Task: estimate the PBE+D3(BJ) result for ZnAl2SiO6 (P-3m1).
Answer: mh* (harmonic average over directions) 1.367 m₀

Task: estimate the PET-OMAD-S (machine-learned potential) result for ZrPt3Si3Ge (Pm).
Answer: E_form -0.63 eV atom⁻¹

Q: What does DFT-PBE give for BaRu2P2 (I4/mmm) (cell parameters taken from BaRu2As2)?
A: The DOS within ~0.2 eV of EF is 0.338 states/eV per atom, the ħω_p (directional average) is 2.950 eV, the free-carrier plasma energy in the ab plane is 3.144 eV, the ħω_p,c is 2.516 eV, the product of resistivity and electron mean free path, averaged over directions is 27.45 10⁻¹⁶ Ω m² and the in-plane ρ0 × λ (⊥ c) is 25.83 10⁻¹⁶ Ω m².

Q: What does PBE+D3(BJ) give for Mo3VS8 (Pmm2)?
A: The calculated band-gap energy is 0.00 eV.

Q: What does SevenNet-0 (machine-learned potential) give for moissanite-6H (SiC) (P63mc configuration 2 prior to optimization)?
A: The energy relative to the P63mc (form 1) phase is 0.56 meV/atom.

Task: estimate the DFT-PBEsol result for Pb2GeSiO8 (P-4m2) (cell parameters taken from Sn2GeSiO8).
Answer: ⟨dNN⟩ 1.687 angstrom and average Pb-site bond length (4 nearest neighbors) 1.945 angstrom

Q: What does DFT-PBE give for FeO2 (Fd-3m)?
A: The E_form is -1.08 eV atom⁻¹.

Q: What does GFN1-xTB (tight binding) give for α-Si3N4 (P31c)?
A: The volume per atom is 11.4 Å^3/atom.
As measured, it has a volume of 10.49 Å³/atom (diffraction).

Q: What does DFT-PBEsol give for TaNb2VO10 (Pm) (pressurized to 12 GPa)?
A: The mh* (harmonic average over directions) is 2.322 m₀.

Q: What does DFT-PBE give for cubic NaTaO3 (Pm-3m)?
A: The volume per atom is 12.4 Å^3/atom.
Measurements on it find a volume of 12.15 Å³/atom (diffraction).

Q: What does r²SCAN+D3(BJ) give for Hf3TiSe8 (C2/m) (+4.5% shear strain between [100] and [010])?
A: The strain-induced change in total energy is 1.946 meV/atom and the shear stress is 0.562 GPa.

Q: What does mBJ give for kyanite (Al2SiO5) (pressurized to 4.5 GPa)?
A: The mh* (harmonic average over directions) is 2.646 m₀.

Q: What does DFT-PBE give for rammelsbergite (NiAs2) (under biaxial strain of +2.4% in the (001) plane, other dimensions fixed)?
A: The calculated band-gap energy is 0.00 eV.
Measurements on unstrained NiAs2 (β, rammelsbergite, marcasite type, Pnnm) find a band gap of 0.05 eV (ceramic, approximate thermal gap from 400-500 K data, sintered sample, resistivity versus temperature).

Task: estimate the PET-OMat-S (machine-learned potential) result for ordered IrGe0.5Si0.5 (P2_1).
Answer: E_form -0.35 eV atom⁻¹

Q: What does optB88-vdW give for gray selenium (Se) (under biaxial strain of -3.6% in the (0001) plane, other dimensions fixed) (remark: without LO-TO splitting)?
A: The highest Γ-point phonon frequency is 195 cm^-1.
Experiment gives unstrained Se (trigonal selenium, P3121) a highest zone-centre phonon of 237 cm⁻¹ (single crystal, A1, Raman).

Q: What does DFT-PBE give for LiBeP (P4/nmm) (+1% biaxial strain parallel to (001))?
A: The calculated band-gap energy is 1.14 eV.